Calculated properties

| Crystal | Symmetry | System | lab value | Theory | Remark | Result |
|---|---|---|---|---|---|---|
| CdMg$_{4}$S$_{6}$Zn | P2/m, monoclinic | - | - | PBEsol+D3(BJ) | - | cell volume per atom 17.1 Å^3/atom |
| CSe2 | Cmce | at 4.5 GPa | - | HSE06+D3 | - | cell volume per atom 22.4 Å^3/atom |
| Mg$_{5}$O$_{7}$Zn$_{2}$ | I4/mmm, tetragonal | at 5 GPa | - | PBEsol | - | calculated band gap E$_{g}$ 2.59 eV |
| BNbO$_{4}$ | F-43m, cubic | -1% biaxial strain in the (001) plane | - | r²SCAN+D3(BJ) | - | calculated direct band gap 5.179 eV |
| GeMg$_{3}$O$_{8}$Zn$_{3}$ | C2/m, monoclinic | - | - | MACE-MPA-0 (machine-learned potential) | - | transverse elastic wave velocity in the polycrystal 3.748 km s⁻¹; θ$_{D}$ from elastic constants 567.6 K |
| CaPb$_{2}$SnTe$_{4}$ | P4/mmm, tetragonal | on the lattice of SrPb2SnTe4 | - | GW (G0W0 from r²SCAN) | - | calculated band gap E$_{g}$ 0.86 eV |
| ZnTe | F-43m | - | electron mobility = 340 cm²/(V s) (298 K), hole mobility = 100 cm²/(V s) (zinc blende, approximate) | PBEsol on HSE06 bands+SOC | - | isotropically averaged electron mobility μ$_{e}$ at 300 K 1230 cm2/V·s; μ$_{p}$ at 300 K (isotropic average) 143.8 cm2/V·s |
| Ta3Mn2 | R-3m | - | - | r²SCAN | without LO-TO splitting | highest-frequency Γ mode without LO–TO splitting 266 cm^-1 |
| Pd$_{2}$VZn | P4/mmm, tetragonal | - | - | HSE06 | - | θ$_{D}$ from elastic constants 397.6 K |
| Ru$_{3}$Ti | Pm-3m, cubic | - | - | PBEsol | - | lowest zone-center optical phonon frequency (negative if imaginary) 141.9 cm^-1 |
| Cs2LiRhBr6 | P-3m1 | - | - | r²SCAN | - | Γ-point frequency of the computational cell's topmost phonon branch 284.9 cm^-1 |
| MgAg2SiS4 | P-42m | - | - | PBEsol | - | heat of formation -0.64 eV atom⁻¹ |
| Cu$_{2}$HgPbSSe$_{3}$ | Cm, monoclinic | - | - | r²SCAN | - | density ρ 6.764 g/cc; average nearest-neighbor distance 2.413 Å; lattice constant a 8.255 Å; unit-cell parameter b 8.237 Å; c-axis length 7.116 Å; β angle of the conventional unit cell 125.3 deg |
| antimonselite (Sb$_{2}$Se$_{3}$) | - | +2% uniaxial strain along [001], other dimensions held | - | MACE-MPA-0+D3(BJ) (machine-learned potential) | - | lowest zone-center optical phonon frequency (negative if imaginary) 17.66 cm^-1 |
| CaBiAsO6 | P312 | - | - | r²SCAN | - | hole effective mass m$_{h}$* harmonically averaged over directions 3.919 m_e |
| GaMgS$_{4}$Sc | Imma, orthorhombic | on the lattice of MgScInS4 | - | DD-RSH-CAM | - | calculated direct band gap 1.722 eV |
| Au$_{2}$CdTi | Fm-3m, cubic | - | - | PBEsol | - | heat of formation -0.35 eV atom⁻¹ |
| Hf$_{2}$PtS$_{6}$ | P-3m1, trigonal | -1% uniaxial strain along [11-20] | - | HSE06+D3 | without LO-TO splitting | highest-frequency Γ mode without LO–TO splitting 353 cm^-1 |
| hcp Sc | P63/mmc | - | volume = 24.97 Å³/atom (diffraction) | LDA | - | cell volume per atom 22.5 Å^3/atom |
| AlGa$_{4}$Sb$_{6}$Sc | P3m1, trigonal | - | - | r²SCAN | - | cell volume per atom 30.0 Å^3/atom |
| AgGaSr | Imm2, orthorhombic | - | - | AM05 | - | N(E) within ~0.2 eV of E$_{F}$ 0.494 states/eV per atom |
| Bi$_{3}$PS$_{2}$ | Immm, orthorhombic | - | - | r²SCAN | - | cell volume per atom 25.4 Å^3/atom |
| CoF$_{6}$Sn | R-3, rhombohedral | - | - | r²SCAN | - | lowest zone-center optical phonon frequency (negative if imaginary) 125.9 cm^-1 |
| ferroelectric LiNbO3 | R3c | -0.5% biaxial strain in the (0001) plane | unstrained LiNbO3 (R3c): volume = 10.61 Å³/atom (293 K, diffraction) | PBEsol | - | cell volume per atom 10.4 Å^3/atom |